At the PET-OMAD-S (machine-learned potential) level, CaPb2Bi2 in No. 164 shows a bulk modulus K of 34 GPa. According to DFT (PBEsol), MgZn2Se2Te in No. 156 has a bulk modulus K of 53 GPa. According to GFN1-xTB (tight binding), GaAlP2 in No. 115 has a bulk modulus K of 70 GPa. As measured, Al (fcc, Fm-3m) at ambient pressure has a bulk modulus of 76 GPa (298 K, from elastic constants). At the PET-OMAD-S (machine-learned potential) level, Al (under 5 GPa) shows a bulk modulus K of 105 GPa. At the DFT (PBEsol) level, CdZnS2 in P-4m2 shows a bulk modulus K of 70 GPa. At the DFT (PBEsol) level, AuIn2 in No. 225 (under 4 GPa) shows a bulk modulus K of 94 GPa. At the DFT (PBEsol) level, Hf4Ni4Sn3Ge in No. 215 shows a bulk modulus K of 144 GPa. In the lab, MgAg (Pm-3m) shows a bulk modulus of 66.2 GPa (single crystal, 250 K, adiabatic). According to DFT (PBEsol), β′-MgAg has a bulk modulus K of 73 GPa.